Simulation summary

Compound; Symmetry; Theory; Volume per atom [A^3/atom]; expt.
VMoO5; P4/n; r²SCAN+rVV10; 12.7; volume 13.30 Å³/atom (diffraction)